First-principles data

## Zr3HfO8 (P-4m2, No. 115)
PW91 results
average volume per atom: 11.4 Å^3/atom

## AlIn7As8 (Pmm2, No. 25), +3% biaxial strain in the (001) plane
DFT-PBEsol results
total energy per atom referenced to zero strain: 10.37 meV per atom
average in-plane stress (σ_xx + σ_yy)/2 (tensile > 0): 2.011 GPa

## PbMgO2 (P4mm, No. 99)
rev-vdW-DF2 results
Hill shear modulus: 15.17 GPa
aggregate Young's modulus Y (VRH): 39.40 GPa
C11: 114.5 GPa
C12: 85.91 GPa
C13: 13.58 GPa

## Cu2La (P6/mmm, No. 191), at 1 GPa
DFT-PBE results
mean density of states in a window of roughly ±0.2 eV centred on E_F: 0.646 states/eV per atom
average Fermi velocity: 5.195 10⁵ m/s

## Al5GaAs6 (Pmm2, No. 25)
DFT-PBEsol results
heat of formation: -0.41 eV atom⁻¹

## Ni4YB (P6/mmm, No. 191), -1.5% uniaxial strain along [11-20]
DFT-PBEsol results
calculated bandgap energy: 0.00 eV
measured: unstrained Ni4YB (P6/mmm): band gap 0 eV (a metal, no gap)

## rutile tin(IV) oxide, -1.5% uniaxial strain along [001]
MACE-MPA-0 (machine-learned potential) results
average volume per atom: 12.5 Å^3/atom
measured: unstrained SnO2 (P42/mnm): volume 11.91 Å³/atom (diffraction)

## GeSi2O6 (C2, No. 5), +2% uniaxial strain along [001]
DFT-PBE results
remark: without LO-TO splitting
maximum zone-center phonon frequency (no LO-TO splitting): 1087 cm⁻¹

## Mo4S3Se5 (Pm, No. 6), +1% uniaxial strain along [100], other dimensions held
PBE+D3(BJ) results
remark: doubtful
m_e*: 0.58 m0

## Nb2ZrHfO8 (P-4m2, No. 115), -2% biaxial strain in the (001) plane
DFT-PBE results
out-of-plane strain normal to (001): 1.149 %

## half-Heusler titanium cobalt antimonide (F-43m, No. 216), +1.2% biaxial strain in the (111) plane
DFT-PBE results
remark: without LO-TO splitting
maximum zone-center phonon frequency (no LO-TO splitting): 250 cm⁻¹
measured: unstrained TiCoSb (half-Heusler, F-43m): highest zone-centre phonon 264 cm⁻¹ (300 K, Raman spectroscopy)

## ZrTiPb2O6 (Fm-3m, No. 225)
DFT-PBE results
average volume per atom: 13.5 Å^3/atom